Simulation summary

| Formula | Symmetry | Case | Functional | Result | experiment |
|---|---|---|---|---|---|
| Hf8N5 | P-4m2, No. 115 | - | r2SCAN meta-GGA | modulus of rigidity (G) 92 GPa; Young's modulus (Y) 242 GPa | - |
| SrZn2O3 | Cmc2_1, No. 36 | temperature: 300 | r2SCAN meta-GGA | r2SCAN-BTE phonon thermal conductivity at 300 K, maximised over all directions 5.44 W/(m·K); direction-averaged phonon thermal conductivity of the isotopically pure crystal at 300 K from the Boltzmann transport equation with r2SCAN 4.59 W/(m·K); 4-phonon to total scattering rate ratio for heat-carrying modes (phonon BTE, r2SCAN, 300 K) 8.6 %; Λ at κ_cum/κL = 0.5 (r2SCAN phonon BTE, 300 K) 16.9 nm; lattice contribution to the thermal conductivity along a at 300 K (Boltzmann transport, r2SCAN functional) 3.44 W/(m·K); lattice thermal conductivity along the b axis at 300 K (BTE, r2SCAN) 4.73 W/(m·K) | - |
| HfFe6Ge6 | P6/mmm | - | r2SCAN meta-GGA | V/N 13.8 A^3/atom | volume 13.47 Å³/atom (diffraction) |
| normal spinel Mg2TiO4 | - | - | r2SCAN+U | modulus of rigidity (G) 88 GPa; Young's modulus (Y) 225 GPa | - |